Computed values

Task: estimate the r2SCAN+rVV10 result for Pb4As3 (R-3m).
Answer: mean atomic volume 28.1 Å³ per atom

Q: What does DFT (r2SCAN) give for titanium monoaluminide (TiAl) (Cmcm)?
A: The mean atomic volume is 16.3 Å³ per atom.

Task: estimate the DFT (r2SCAN) result for Hg2Ag2LaCs (P-3m1).
Answer: mean atomic volume 32.1 Å³ per atom

Task: estimate the DFT-PBEsol result for HfAs (P6_3/mmc).
Answer: mean atomic volume 19.7 Å³ per atom

Q: What does DFT (r2SCAN) give for ReSr2NaO6 (P2_1/c)?
A: The mean atomic volume is 13.5 Å³ per atom.

Q: What does rev-vdW-DF2 give for lanthanum oxide iodide (LaOI) (P4/nmm)?
A: The mean atomic volume is 26.2 Å³ per atom.
When it is measured, the volume is 26.12 Å³/atom (diffraction).

Q: What does DFT (r2SCAN) give for Cr2GaKO8 (C2/m)?
A: The mean atomic volume is 14.8 Å³ per atom.

Q: What does DFT (r2SCAN) give for Al2CuNi (Fm-3m)?
A: The mean atomic volume is 12.2 Å³ per atom.

Task: estimate the DFT (r2SCAN) result for IrMgH (P4/mmm).
Answer: mean atomic volume 11.0 Å³ per atom

Task: estimate the vdW-DF3-opt2 result for ZrP2O6 (R-3).
Answer: mean atomic volume 15.1 Å³ per atom

Task: estimate the DFT (r2SCAN) result for Hg4YRb (P6/mmm).
Answer: mean atomic volume 29.9 Å³ per atom

Q: What does DFT (r2SCAN) give for La3Ni4Ge2 (P-62m)?
A: The mean atomic volume is 20.5 Å³ per atom.

Task: estimate the DFT (r2SCAN) result for WAlO4 (C2/m).
Answer: mean atomic volume 11.6 Å³ per atom
In experiments on it, the volume is 9.78 Å³/atom (diffraction).

Q: What does r2SCAN+rVV10 give for Sn2BaSb2 (P-3m1)?
A: The mean atomic volume is 36.2 Å³ per atom.

Q: What does DFT (r2SCAN) give for BaCdC8 (Pmmm)?
A: The mean atomic volume is 12.6 Å³ per atom.

Task: estimate the r2SCAN+rVV10 result for CsScTe2 (R-3m).
Answer: mean atomic volume 35.4 Å³ per atom